DFT results

When B2NP (P-4m2) is calculated with GLLB-SC, the electron effective mass is 0.31 mₑ.

When SnCsAs (P63mc) is calculated with PBEsol+D3(BJ), the electron effective mass is 0.17 mₑ.

We ran DFT-PBE on antifluorite Li2Se (-1.6% strain applied along the [001] axis) and found that its electron effective mass is 0.38 mₑ.

When antifluorite Na2O (under 10 GPa) is calculated with PBE+D3, the electron effective mass is 0.37 mₑ.

We ran GLLB-SC on Al3GaAs4 (P-4m2) (remark: doubtful) and found that its electron effective mass is 0.33 mₑ.

We ran DFT-PBEsol on Ruddlesden-Popper SnBa2O4 (I4/mmm) and found that its electron effective mass is 0.38 mₑ.

We ran DFT-PBE on antifluorite K2Te (+2% strain applied along the [001] axis) and found that its electron effective mass is 0.30 mₑ.

When chalcopyrite CuGaTe2 (I-42d) is calculated with DFT (LDA), the electron effective mass is 0.04 mₑ.

When ZrSiC2 (P3m1) is calculated with DFT-r2SCAN (remark: doubtful), the electron effective mass is 0.26 mₑ.

When unstrained Bi2O2Se (body-centred tetragonal, I4/mmm) is measured, the electron mass is 0.14 m_e (single crystal, in the basal plane, 10 K, ARPES). When Bi2O2Se (I4/mmm) (+0.75% isotropic strain within the (001) plane) is calculated with PBE+D4, the electron effective mass is 0.15 mₑ.

Experiment gives TaKO3 (Pm-3m) an electron mass of 0.5 m_e (density-of-states, degenerate n-type, Schottky barrier tunnelling). We ran RPBE on cubic perovskite TaKO3 and found that its electron effective mass is 0.41 mₑ.

When Al2PAs (R3m) is calculated with DFT (LDA), the electron effective mass is 0.31 mₑ.